First-principles data

formula, symmetry, case, theory, remark, result, experimental value
TiLiNaTeO₆, "R3, #146", -, r2SCAN, -, calculated density 4.261 g/cm³; mean NN distance 1.951 Å; unit-cell edge length a 5.175 Å; avg. distance from Na to its 6 NNs 2.357 Å, -
D022 Pt₃V, -, +3% (100) biaxial strain, BEEF-vdW, -, volume 15.5 Å³/atom, unstrained Pt3V (I4/mmm): volume = 14.58 Å³/atom (diffraction)
MgP, "P6̄m2, #187", -, r2SCAN, -, volume 18.6 Å³/atom, -
Cd₄MgSSe₄, "Imm2, #44", -, PBEsol, doubtful, static dielectric constant 10.1, -
Ba3SrTa2O9, P-3m1, -, LDA, -, calculated E_gap 3.46 eV, -
Ta₂ZrWGe₂, "I4mm, #107", constrained to the HfZrTa₂Ge₂ lattice, r2SCAN, -, minimum optical phonon frequency ω_min at the Γ point (imaginary modes negative) 64.27 1/cm, -
AlLiH₂, "Cmcm, #63", -, HSE06, -, calculated E_gap 0.58 eV, -
Al₂Co₃V, "P4/mmm, #123", -2.4% [001] uniaxial strain, LDA, -, D(E) averaged from about 0.2 eV below to about 0.2 eV above E_F 1.163 states/eV per atom; near-E_F spin polarization 28.35 %; largest atomic spin magnetic moment 0.357 Bohr magnetons, -
Sn₂ZnCuBa₂, "P6̄m2, #187", -, optB88-vdW, -, D(E) averaged from about 0.2 eV below to about 0.2 eV above E_F 0.595 states/eV per atom, -
NaHTe, "P2₁/m, #11", -, vdW-DF3-opt2, without LO-TO splitting, top zone-centre optical mode 1946 1/cm, -
Co₄IrNb, "F4̄3m, #216", -, SOGGA, -, D(E) averaged from about 0.2 eV below to about 0.2 eV above E_F 1.599 states/eV per atom; near-E_F spin polarization -56.82 %; largest atomic spin magnetic moment 1.321 Bohr magnetons, -
Ni₃Ca₂As, "R3̄m, #166", constrained to the Ca₂Rh₃As lattice, HSE06, -, D(E) averaged from about 0.2 eV below to about 0.2 eV above E_F 0.582 states/eV per atom, -
Nb₄CN, "I4̄m2, #119", -, PBEsol, -, elastic stiffness c33 258.9 GPa; elastic stiffness c44 79.24 GPa; free-carrier plasma energy averaged over all directions 3.332 eV; basal-plane Drude plasma energy ħω_p 3.754 eV; Drude plasma frequency for light polarized along c 2.261 eV; ρ_0λ averaged over transport directions 12.21 10⁻¹⁶ Ω m², -
CaAl2S4, R-3m, -, PBEsol+D3(BJ), -, E_f -1.42 eV per atom, -
TaAlCaSrO₆, "F4̄3m, #216", -, r2SCAN, -, calculated density 6.208 g/cm³; mean NN distance 2.069 Å; unit-cell edge length a 7.729 Å; avg. distance from Sr to its 12 NNs 2.733 Å; avg. distance from Ca to its 12 NNs 2.733 Å, -
CsCaLaI6, P312, -, WC, doubtful: it includes the strain energy of another functional's geometry, E_f -1.76 eV per atom, -
Cd₂Ag₂Cs₂Te₃Se, "C2, #5", -, PBEsol, doubtful, ⟨ε_∞⟩ 7.340; zero-frequency electronic refractive index (directional average) 2.709, -
RhAsTe, "Pca2₁, #29", -, r2SCAN, -, hole effective mass (harmonic mean over directions) 0.286 m0, -
Rb₄HClBr₂, "P2/m, #10", -2% [001] uniaxial strain, PBEsol, -, strain energy per atom 0.683 meV/atom; axial stress under uniaxial loading (tensile positive) -0.301 GPa, -
Ti₆BAs₂, "P6̄2m, #189", -, PBEsol, -, minimum optical phonon frequency ω_min at the Γ point (imaginary modes negative) 162.5 1/cm, -
ZnInScMg, "Pmmm, #47", -, HSE06, -, volume 20.3 Å³/atom, -
Tl₂K₂Rb₃CsTe₄, "Pm, #6", -, HSE06, without LO-TO splitting, top zone-centre optical mode 122 1/cm, -
AuCuLu₁₀, "I4/mmm, #139", -, PBEsol, -, B_0 52 GPa, -
Cu2Ag2SnSb, P4mm, -, HISS+SOC, -, volume 18.4 Å³/atom, -